DFT results

Within TM, Rb6SSeTe2 in P3 is found to have a mean atomic volume of 40.3 A^3/atom.
Y2IrSi2 in P4/mbm was studied in PET-OMAD-S (machine-learned potential), where its mean atomic volume equals 18.4 A^3/atom.
CoFeRhSi in F-43m (+2% uniaxial strain along [001]) was studied in HSE12s, where its mean atomic volume equals 12.5 A^3/atom.
CdMg2O3 in P-3m1 (-0.8% biaxial strain in the (10-10) plane) was studied in PET-MAD-S 1.6 (machine-learned potential), where its mean atomic volume equals 10.4 A^3/atom.
CsRbNa2S2 in P4mm was studied in r2SCAN+D3(BJ), where its mean atomic volume equals 28.3 A^3/atom.
AlGa2Ti in I4/mmm was studied in r2SCAN, where its mean atomic volume equals 15.3 A^3/atom.
Within optB88-vdW, Sc2Sn in P63/mmc is found to have a mean atomic volume of 22.3 A^3/atom.
Within SevenNet-0 (machine-learned potential), fluorite-type NiSi2 is found to have a mean atomic volume of 13.4 A^3/atom. Measurements on it find a volume of 13.17 Å³/atom (diffraction).
Within PET-MAD-S 1.6 (machine-learned potential), Cl6Cs2SnZn in Fm-3m is found to have a mean atomic volume of 29.4 A^3/atom.
CaGa3 in Pm-3m was studied in LDA, where its mean atomic volume equals 18.6 A^3/atom.
AgBaSrZn in F-43m was studied in PET-OMat-S (machine-learned potential), where its mean atomic volume equals 32.5 A^3/atom.
Within Hartree-Fock, AlIn3N3P in Cm is found to have a mean atomic volume of 16.3 A^3/atom.